Simulation summary

triclinic C7H12N12O4S [P-1]; r2SCAN+rVV10; formation energy: -0.12 eV/atom
monoclinic K2Cd3Ge2S8 [C2]; r2SCAN+rVV10; formation energy: -0.84 eV/atom
MgFeF4 [P-1]; r2SCAN+U; formation energy: -3.12 eV/atom
TiRhZn2 [P21/m]; r²SCAN; formation energy: -0.48 eV/atom
hexagonal TbBr3 [P6_3/mmc]; r2SCAN+rVV10; formation energy: -2.04 eV/atom
monoclinic YbTaF7 [P2_1/m]; r²SCAN; formation energy: -3.74 eV/atom
BiNiUO6 [P-3]; r2SCAN+U; formation energy: -2.04 eV/atom
KLiNpTe3 [P21/m]; r2SCAN+rVV10; formation energy: -1.19 eV/atom
orthorhombic Ti3Nb3Ge4 [Amm2]; r²SCAN; formation energy: -0.65 eV/atom
monoclinic C10H6Br2Cl2CuF2N2 [P2_1/c]; r2SCAN+rVV10; formation energy: -0.23 eV/atom
monoclinic C11H13Cl2N3O8 [P2_1]; r2SCAN+rVV10; formation energy: -0.14 eV/atom
La2CuGe3 [Fmmm]; r²SCAN; formation energy: -0.82 eV/atom
tetragonal AgBiF4 [I4_1/amd]; r²SCAN; formation energy: -2.12 eV/atom
orthorhombic Mg6Pt [Cmcm]; r²SCAN; formation energy: -0.35 eV/atom; vs experiment: Mg6Pt (F-43m): formation enthalpy = -206.5 kJ/mol (powder, 298 K, solution calorimetry)
rhombohedral Y3Pd2Al7 [R-3m]; r²SCAN; formation energy: -0.75 eV/atom
orthorhombic FePd4Cu [Cmmm]; r²SCAN; formation energy: -0.16 eV/atom